According to DFT (PBEsol), Ru7Rh3 (P3m1, No. 156) has an a-axis length of 2.692 Å, a cell parameter along the c axis of 21.32 Å, a density ρ of 12.61 g/cm³, a mean nearest-neighbour (NN) spacing of 2.617 Å, a shortest Rh–neighbor distance in the first coordination shell of 2.642 Å and a longest Rh–X distance (X = first-shell neighbor) of 2.705 Å. According to rigid-ion Morse (force field), ScAlO3 (C2/c, No. 15) (at 12 GPa) has a cell volume per atom of 9 Å³ per atom. As measured, ScAlO3 (Pnma) at ambient pressure has a volume of 9.30 Å³/atom (293 K, diffraction).